Crystal  Symmetry  System  Theory  Remark  Result  experiment
rock-salt CsF  Fm-3m  -  MACE-MPA-0 (a learned potential that was trained on PBE), at its own relaxed structure and not DFT's  -  atomic volume 28.2 Å3/atom  volume 27.11 Å³/atom (diffraction)
cubic perovskite potassium niobate  -  -  optB86b-vdW  -  a-axis length 4.004 Å  a = 4.01 Å (perovskite)
BaLa2In2S7 (barium lanthanum indium sulfide)  Pbam  -  vdW-DF2  -  atomic volume 26.9 Å3/atom  -
ferric selenite  P63/m  -  optB88-vdW  -  atomic volume 14.2 Å3/atom  volume 14.04 Å³/atom (293 K, diffraction)
orthorhombic perovskite strontium zirconate  Pnma  -  r2SCAN  -  atomic volume 13.9 Å3/atom  volume 13.79 Å³/atom (diffraction)
rutile-type iron(II) fluoride  -  -  RPBE  -  a-axis length 4.816 Å; lattice parameter c 3.405 Å  a = 4.7, c = 3.3 Å (rutile)
ZrSeS  P3m1  -  r2SCANh  -  atomic volume 25.4 Å3/atom  -
413 MAX phase Ti4AlN3  -  -  BLYP  -  polycrystalline shear modulus G 136 GPa; E (polycrystalline average) 327 GPa; aggregate Poisson's ratio 0.200; C11 371 GPa; C12 92.3 GPa; C13 93.6 GPa  shear modulus 127 GPa (polycrystal, 295 K, ultrasonic pulse-echo), Young's modulus 310 GPa, Poisson's ratio 0.22 (polycrystal, 295 K, ultrasonic pulse-echo)
Mg48Si34O147H62  Pm  -  r2SCAN  -  a-axis length 7.270 Å; unit-cell parameter b 9.238 Å; lattice parameter c 43.406 Å; unit cell parameter beta 91.30 deg  -
intermetallic LuNi  Pnma  -  MACE-MPA-0 (a learned potential that was trained on PBE), at its own relaxed structure and not DFT's  -  formation energy per atom -0.53 eV per atom  formation enthalpy -0.4902 eV/atom (powder, high-temperature direct synthesis calorimetry)
YCu2  Imma  -  revTPSS  -  polycrystalline shear modulus G 23.5 GPa; E (polycrystalline average) 65.0 GPa; aggregate Poisson's ratio 0.385; C11 145 GPa; C12 65.6 GPa; C13 96.1 GPa  -
intermetallic TmAu3  Pmmn  -  PBE0  -  atomic volume 19.3 Å3/atom  volume 18.83 Å³/atom (diffraction)
2H-tungsten diselenide  -  on the r2SCAN+rVV10 structure  B3LYP  it relaxed far from the starting structure  calculated minimum vertical gap between the valence and conduction bands 2.34 eV  smallest direct gap 1.62 eV (spectroscopic ellipsometry)
chalcopyrite cadmium germanium arsenide  -  on the r2SCAN+rVV10 structure  HISS  -  calculated electronic band gap 0.85 eV  band gap 0.53 eV (0 K)
EuLiPSe4  Ama2  -  r2SCAN+rVV10  -  calculated minimum vertical gap between the valence and conduction bands 0.12 eV  band gap 2.0 eV
YAG (YAG)  Ia-3d  -  BLYP  -  a-axis length 12.200 Å  a = 12.002 Å (garnet)